With PBEsol, we obtain for the (11-20) surface plane of InGa2Al2Sb5 [#160] (8.8 Å film) an ionization potential of 4.69 eV.

With LDA, we obtain for In4GaAlN6 [#156] a formation energy of -0.47 eV per atom.

Calculations on SrAlSi [#187] with MS2 yield a density of states within about 0.4 eV of the Fermi level of 0.384 states/eV per atom.

With SevenNet-0 (machine-learned potential), we obtain for Sc2AlGaSiO8 [#8] a shear modulus (Hill average) of 59.79 GPa, a Young's modulus (Hill average) of 158.5 GPa, a highest zone-centre vibration of the computed cell of 750.0 cm⁻¹, an energy of mixing from Sc2Ga2SiO8 and Sc2Al2SiO8 in the C2/m structure of 1.986 meV/atom, a Poisson's ratio (Hill average) of 0.325 and a longitudinal speed of sound in a polycrystal of 7.514 km/s.

With MACE-MPA-0 (machine-learned potential), we obtain for InGaAlAsSb2 [#21] a formation energy of 0.04 eV per atom.

With PBE, we obtain for a neutral Ti antisite on the Pb site in PbTiSb2 [#160] (28-atom cell) a net spin moment of the cell of 2 μB and a largest spin moment on one atom of 0.585 μB.

With RPBE, we obtain for a Ge substitutional on Al in Co2FeAl [#123] (25% Ge) a density of states within about 0.4 eV of the Fermi level of 0.430 states/eV per atom, a spin polarisation near the Fermi level of -9.52 %, a net spin moment of the cell of 20.89 μB and a largest spin moment on one atom of 2.906 μB.

Calculations on the (001) surface plane of MoCr2Ge6 [#21] (6.7 Å film) with r2SCAN (remark: doubtful) yield a work function of 4.51 eV.

Calculations on the (10-11) surface plane of rosiaite-type strontium metaantimonate (10.5 Å film) with HSE06@PBE yield an electron affinity of 4.37 eV.

Calculations on Sc3In2GaN6 [#146] with MACE-MPA-0 (machine-learned potential) yield a volume of 14.4 Å³ per atom.

With PBE, we obtain for roquesite (copper indium sulfide) a formation energy of -0.50 eV per atom. When it is measured, the formation enthalpy is -221.7 kJ/mol.

With PBE+D3(BJ), we obtain for WMo3S8 [Pm] a density of states within about 0.4 eV of the Fermi level of 0.315 states/eV per atom.